Calculated properties

K2TeS2 (#36), in the Rb2TeS2 lattice | PBEsol | calculated minimum direct band gap 1.099 eV
BaSr2CaO4 (#65) | HSE06 | calculated minimum direct band gap 4.297 eV
In3GaAs4 (#115) | HSE06 | calculated minimum direct band gap 0.556 eV; vs measured: In3GaAs4 (alloy, F-43m): band gap 0.57 eV (13 K, photoluminescence)
RbCaAs (#129) | SCAN | calculated minimum direct band gap 2.004 eV
Ba2IrH5 (#107) | HSE06 | calculated minimum direct band gap 0.738 eV
KAcPH (P4/nmm) | DD-r2SCANH | calculated minimum direct band gap 1.721 eV
AlBiO4 (#65) | HSE06 | calculated minimum direct band gap 1.386 eV
KB3S5 (#1), ε = +2.4% along [010], all other strain components zero | GW (G₀W₀@HSE06) | calculated minimum direct band gap 4.774 eV
GeSi7 (#38) | HISS | calculated minimum direct band gap 1.489 eV
ScC3O6H3 (#160), in the YC3O6H3 lattice | HSE06 | calculated minimum direct band gap 5.170 eV
MoSTe (#160) | rev-vdW-DF2 | calculated minimum direct band gap 1.426 eV
NaAlTe2 (#122), in the AgAlTe2 lattice | r2SCAN | calculated minimum direct band gap 3.135 eV
Mg2HfZrN4 (#10) | DSH | calculated minimum direct band gap 2.280 eV
NaAuBaTeSe (P2), -0.8% uniaxial strain along [010] | PBEsol | calculated minimum direct band gap 2.128 eV
hexagonal La2O3 (P-3m1), -1.5% uniaxial strain along [11-20] | HSE06 | calculated minimum direct band gap 5.450 eV; vs measured: La2O3 (C-form, Ia-3): optical gap 5.6 eV (film, onset of strong absorption, UV absorption edge)
Mg2CdZnSe4 (#8), +1.6% (001) biaxial strain, out-of-plane dimension fixed | DD-r2SCANH | calculated minimum direct band gap 3.130 eV
Pb3Hg2SSe4 (#160), in the Cd3Hg2SSe4 lattice | HISS | calculated minimum direct band gap 1.268 eV
Ag2CaCl4 (#12) | AM05 | calculated minimum direct band gap 2.421 eV
cristobalite-type PNO (#24), ε = +1.6% along [100], all other strain components zero | r2SCAN+D4 | calculated minimum direct band gap 6.345 eV
ZnS (P63mc), +1% uniaxial strain along [1-100], other dimensions held | PBEsol | calculated minimum direct band gap 2.035 eV; vs measured: unstrained ZnS (zincblende, F-43m): band gap 3.68 eV (300 K)
GeSi3 (#156), -1.2% equibiaxial strain in (0001) | HSE06 | calculated minimum direct band gap 1.586 eV
Ca2PF (#59) | GW (G₀W₀@HSE06) | calculated minimum direct band gap 2.642 eV
Fr2K2OI2 (#139) | PBE0-1/3 | calculated minimum direct band gap 3.663 eV
Ga2BP3 (P3m1), +2.4% uniaxial strain along [0001], other dimensions held | HSE06 | calculated minimum direct band gap 1.761 eV